Rb2WCl6 (Fm-3m); PBE; computed energy band gap 0.00 eV
AgScHf₂O₆ (P2/m, no. 10); r2SCAN; density ρ 5.67 g/cm^3; E_hull (compound itself excluded from the hull) 178 meV atom⁻¹; cohesive energy (E_coh) 6.77 eV/atom
Cu₂NiCrO₄ (P2/m, no. 10); r2SCAN+U; incompressibility 162 GPa
Ba₂SbI (Fm3̄m, no. 225); diffusion Monte Carlo on cohesion (with LDA's fixed nodes, against r2SCAN+rVV10); DMC correction to the cohesive energy -0.21 eV/atom
WIr₂B₃ (R32, no. 155); r2SCAN; ΔHf -0.21 eV/atom
Mn₃V₃O₁₀ (P1̄, no. 2); r2SCAN+U; density ρ 4.30 g/cm^3
UPt₃B₂ (P6/mmm, no. 191); PBE; max. atomic moment 2.59 μB; saturation magnetic polarisation Js 0.42 T; absolute value of the spin polarization at EF 37 %; lowest energy among non-FM spin configurations, referenced to FM 3 meV per magnetic atom
Gd₂Co₆Ni₁₁ (R3̄m, no. 166); PBE; density ρ 9.02 g/cm^3; E_hull (compound itself excluded from the hull) 80 meV atom⁻¹; cohesive energy (E_coh) 4.85 eV/atom; N(EF) 1.29 per eV per atom
BaMgSi (I4₁md, no. 109); HSE06; computed energy band gap 0.23 eV
Y₆Ir₂Al (Immm, no. 71); r2SCAN; density ρ 6.76 g/cm^3; E_hull (compound itself excluded from the hull) 20 meV atom⁻¹; cohesive energy (E_coh) 5.35 eV/atom; N(EF) 0.70 per eV per atom
spinel Co₂VO₄; r2SCAN+rVV10; ΔHf -1.81 eV/atom
UBN (Cmcm, no. 63), NSP calculation; r2SCAN; volume per atom 11.4 A^3/atom [observed: UBN (Cmcm): volume 11.75 Å³/atom (diffraction)]
NaMnF4 (C2/m); HSE06; magnetic moment per atom 0.67 μB per atom
MoO3 (P21/c); r2SCAN+rVV10; ΔHf -2.09 eV/atom [observed: MoO3 (orthorhombic MoO3 type, Pnma): formation enthalpy -180.3 kcal/mol (298 K)]
KCaRhH6 (F-43m); r2SCAN; ΔHf -0.53 eV/atom
U₃GeN₄ (P4/mmm, no. 123); r2SCAN (remark: the magnetic order is undecided); magnetic moment per atom 0.00 μB per atom